According to GGA-PBEsol, AuTa₅ (space group Cmmm) has an atomic volume of 17.4 Å³ per atom. According to r²SCAN, ordered Sc₀.₂₅Ga₀.₂₅Al₀.₅N (space group P2/m) has a formation energy per atom of -1.29 eV atom⁻¹. At the PET-OMat-S (machine-learned potential) level, In₃BN₂P₂ (space group Pm) shows a formation energy per atom of -0.02 eV atom⁻¹. At the DFT-LDA level, t-selenium (under biaxial strain of +3% in the (0001) plane) (remark: doubtful: it relaxed to a cell whose proportions differ from the given one's by over 8%) shows a strain energy Es of 3.956 meV/atom and a ⟨σ∥⟩ (tension positive) of 1.112 GPa. According to r²SCAN, SrB₂SiS₆ (space group P1) has a calculated density of 2.934 g cm⁻³, a mean nearest-neighbor separation of 2.075 Å, an a of 5.722 Å, a lattice parameter b of 5.829 Å, a c of 5.939 Å and an avg. NN distance at the Sr site (21 neighbors) of 3.617 Å. According to r2SCAN+D3(BJ), CsNaZnO2 (space group C2/c) has a hole conductivity effective mass (directional harmonic mean) of 1.821 m₀. At the r²SCAN level, PbHf₃O₈ (space group Immm) (under biaxial strain of -1% in the (001) plane) shows a frequency of the lowest Γ-point optical mode (negative values denote imaginary frequencies) of 54.22 cm^-1, an ε∞ (isotropic average) of 4.711 and a long-wavelength refractive index n∞ averaged over polarisation directions of 2.170. At the HSE level, In₃Ru (space group P4₂/mnm) shows a calculated Eg^dir of 1.093 eV. According to r2SCAN+D3(BJ), TaHfMoS6 (space group P3m1) (remark: without LO-TO splitting) has a highest Γ-point phonon frequency of 436 cm^-1. At the rVV10 level, C₄O₆ (space group P2₁/c) (remark: without LO-TO splitting) shows a highest Γ-point phonon frequency of 1841 cm^-1. According to vdW-DF2, Al₅Ir₃ (space group P2/m) (constrained to the Ag₃Al₅ lattice) has a mean density of states in a window of roughly ±0.2 eV centred on EF of 0.377 states/eV per atom. At the HSE level, BeMg3Te4 (space group I-42m) shows a calculated VBM–CBM gap of 3.23 eV. At the r²SCAN level, Mg3Cu2In (space group P4/mmm) (+0.75% biaxial strain in the (001) plane) (remark: doubtful: the k-mesh, or the interpolation on it, may be too coarse) shows an a of 3.121 Å, a c of 10.98 Å, a maximum first-shell In–neighbour separation r_max of 3.220 Å and an ε⊥ (normal to the (001) plane) of -0.750 %. At the GGA-PBEsol level, AlAgNaF₆ (space group C2) shows a compression modulus of 33 GPa. At the HISS level, α-lanthanum sulfide shows an atomic volume of 25.0 Å³ per atom. Measurements on it find a volume of 25.78 Å³/atom (diffraction). According to r2SCAN+SOC, BaMg2PtAu (space group I4mm) has a mean density of states in a window of roughly ±0.2 eV centred on EF of 0.395 states/eV per atom.